First-principles data

* ordered LiCl0.75Br0.25 (space group C2/m), -1.2% biaxial strain in the (010) plane: PBEsol (remark: doubtful) hole mass (harmonic mean over directions) 1.072 m_e
* FePd2Pt (space group Pmmm): r²SCAN+rVV10 formation energy -0.15 eV/atom
* CuSbOSe (space group R3m): WC lowest optical phonon at the zone centre (negative if imaginary) 41.58 cm⁻¹
* ordered In0.75Ga0.25Sb (space group P-43m): PBEsol lattice constant a 6.420 Å, density 5.657 g/cm³, mean distance to the nearest neighbour 2.731 Å
* In5AlP3As3 (space group P3m1): PET-OMAD-S (machine-learned potential) elastic constant C44 25.58 GPa
* Au3Cu3In2 (space group Amm2): PET-OMAD-S (machine-learned potential) bulk modulus 112 GPa
* ordered Ga0.5Al0.5N (space group P3m1), +2% uniaxial strain along [0001]: GW (G0W0@PBE) calculated smallest direct gap 3.927 eV
* SiGeO4 (space group P1), at 2 GPa: PBEsol mean electron effective mass 0.58 m_e
* alpha-GaN, +1.5% biaxial strain in the (0001) plane: vdW-DF2 (remark: without LO-TO splitting) highest zone-center phonon frequency 605 cm-1; vs lab value: unstrained GaN (P63mc): highest zone-centre phonon = 692 cm⁻¹ (300 K, inelastic x-ray scattering)
* TaNbC2 (space group P-6m2), +2% uniaxial strain along [11-20]: PBEsol (remark: doubtful) energy relative to the unstrained cell -0.691 meV/atom
* ordered Sn0.125Si0.875 (space group Pm): HSEsol calculated smallest direct gap 0.555 eV
* B20 RuGe (space group P213): PET-MAD-S 1.6 (machine-learned potential) volume 14.4 Å³/atom
* MoSSe (space group P63mc): LDA mean electron effective mass 0.51 m_e
* Pb4SSeTe2 (space group Pmm2), -1.6% biaxial strain in the (001) plane: GFN1-xTB (tight binding) volume 26.8 Å³/atom
* hexagonal-diamond Ge: PET-MAD-S 1.6 (machine-learned potential) shear modulus (Hill average) 38.02 GPa, Young's modulus (Hill average) 94.07 GPa, elastic constant C11 114.7 GPa, elastic constant C12 38.55 GPa, elastic constant C13 22.82 GPa, elastic constant C33 139.2 GPa; vs lab value: Ge (Fd-3m): Young's modulus = 131.9 GPa (298 K); Ge (cubic, Fd-3m): shear modulus = 53.82 GPa (298 K)
* Ti4NbN5 (space group R-3m): PET-OMat-S (machine-learned potential) bulk modulus 275 GPa
* PtSeTe (space group P3m1), at 2 GPa: PBE+D3(BJ) density of states at the Fermi level 0.351 states/eV per atom, mean Fermi velocity 5.262 10⁵ m/s
* W3S5Se, nanosheet, +2.25% uniaxial strain along a shortest lattice vector, other dimensions held: PBE hole mass (harmonic mean over directions) 1.952 m_e
* MoTe2, nanosheet: LDA ionization energy 5.15 eV
* LuPt5 (space group P6/mmm): rSCAN density of states within about 0.2 eV of the Fermi level 0.684 states/eV per atom
* InAlSe3 (space group R-3c), at 2 GPa: mBJ calculated smallest direct gap 0.620 eV
* ordered ZnS0.625Se0.375 (space group P3m1): Stillinger-Weber (force field) shear modulus (Hill average) 30.32 GPa, Young's modulus (Hill average) 81.18 GPa, elastic constant C11 124.4 GPa, elastic constant C12 63.81 GPa, elastic constant C13 61.17 GPa, elastic constant C33 134.7 GPa
* LiGaSe2 (space group Pna21): r2SCAN hole mass (harmonic mean over directions) 0.600 m_e
* TiMoRu3Co3 (space group P-4m2): PBEsol lattice constant a 3.709 Å, lattice constant c 7.252 Å, density 10.38 g/cm³, mean distance to the nearest neighbour 2.577 Å